{"compound": "L12-ordered Fe3Pt", "method": "LAK", "net spin moment [μ_B/atom]": 2.37, "measured": "Fe0.75Pt0.25 (alloy, Fm-3m): saturation moment per atom = 2.27 μB (experiment)"}
{"compound": "ordered CdSe0.25Te0.75", "space_group": "Cm", "method": "r²SCAN", "a-axis length [Å]": 16.89, "unit cell dimension b [Å]": 4.566, "unit-cell parameter c [Å]": 7.889, "theoretical density [g cm⁻³]": 5.625, "mean distance to the closest neighbouring atom [Å]": 2.753, "∠(a, c) of the conventional cell [degrees]": 117.8}
{"compound": "Hf2N2S", "space_group": "P63/mmc", "method": "r²SCAN", "V/N [Å3/atom]": 14.1}
{"compound": "Cu4SnSiO8", "space_group": "I-4", "method": "GGA-PBEsol", "highest spin magnetic moment among all atomic sites [Bohr magnetons]": 0.508}
{"compound": "rocksalt cobalt monohydride", "method": "PET-OMat-S (machine-learned potential)", "G_H [GPa]": 119.8, "VRH Young's modulus [GPa]": 300.6, "elastic stiffness coefficient c11 [GPa]": 365.5, "elastic stiffness coefficient c12 [GPa]": 124.0, "elastic stiffness coefficient c44 [GPa]": 119.1, "Poisson's ratio (Voigt–Reuss–Hill average)": 0.255}
{"compound": "trigonal tellurium", "system": "(0001) plane strained biaxially by -0.75%", "method": "PBE+D3(BJ)", "V/N [Å3/atom]": 31.7, "measured": "unstrained Te (P3121): volume = 34.00 Å³/atom (diffraction)"}
{"compound": "ordered Zr0.25Ti0.75O2", "space_group": "Cm", "system": "(100) plane strained biaxially by -2%", "method": "GGA-PBE", "remark": "doubtful", "hole effective mass (harmonic mean over directions) [m₀]": 6.366}
{"compound": "magnesium scandium sulfide thiospinel", "system": "relaxed from I41/amd", "method": "GGA-PBEsol", "minimum optical phonon frequency ω_min at the Γ point (imaginary modes negative) [cm-1]": 86.54}
{"compound": "ordered MoS1.25Se0.75", "space_group": "P3m1", "system": "(0001) plane strained biaxially by -2%", "method": "rev-vdW-DF2", "a-axis length [Å]": 3.152, "unit-cell parameter c [Å]": 25.40, "theoretical density [g cm⁻³]": 5.934, "mean distance to the closest neighbouring atom [Å]": 2.431, "minimum distance from Mo to its nearest neighbors [Å]": 2.398, "maximum first-shell Mo–neighbour separation r_max [Å]": 2.520}
{"compound": "CuInSe2", "space_group": "P-4m2", "system": "-2% biaxial strain in the (001) plane", "method": "WC", "elastic strain energy [meV per atom]": 4.260, "mean in-plane stress (negative in compression) [GPa]": -1.351}
{"compound": "Au3NiSn4", "space_group": "P-3m1", "method": "GGA-PBEsol", "theoretical density [g cm⁻³]": 11.24, "mean distance to the closest neighbouring atom [Å]": 2.686, "a-axis length [Å]": 4.199, "unit-cell parameter c [Å]": 10.88, "mean Ni-site bond distance (CN = 8) [Å]": 2.639}
{"compound": "ordered GaAs0.25P0.75", "space_group": "P-43m", "method": "GGA-PBE", "V/N [Å3/atom]": 21.5}